DFT results

* LaCuSi (P-6m2): r²SCAN net spin moment 0.0 Bohr magnetons per atom
* PtBa2 (#166): linear response in PBEsol electron-phonon mass enhancement parameter λ 0.13
* Ca4NiBN4 (P4/mmm): r²SCAN (remark: the magnetic order is undecided) highest magnetic moment on any atom 0.66 Bohr magnetons, magnetisation μ_0M 0.08 T, absolute spin polarisation at the Fermi level 100 %, ferromagnetic stabilization energy relative to the lowest competing magnetic order 0.7 meV per magnetic atom
* SrPF7 (#2): r²SCAN V/N 13 Å^3/atom
* Zn3AlAsTe3 (R3m): r2SCAN+rVV10 V/N 27 Å^3/atom
* AuLi3S2 (#72): HSE06 calculated electronic band gap 2.8 eV
* NiSc (#63): r²SCAN V/N 16 Å^3/atom [expt.: NiSc (Pm-3m): volume 15.94 Å³/atom (diffraction)]
* PdCaF4 (#140): r²SCAN V/N 13 Å^3/atom
* GaSbCl (P-3m1): HSE06 calculated minimum direct band gap 0.97 eV
* LiScTeSe (P3m1): HSE06 calculated electronic band gap 1.8 eV
* Al2Nd2Sr3O9 (#139): HSE06 (remark: 4f levels left out) calculated electronic band gap 4.2 eV
* Al5Li6H5 (#166): r2SCAN+rVV10, from the Fermi surface average plasma frequency 4.92 eV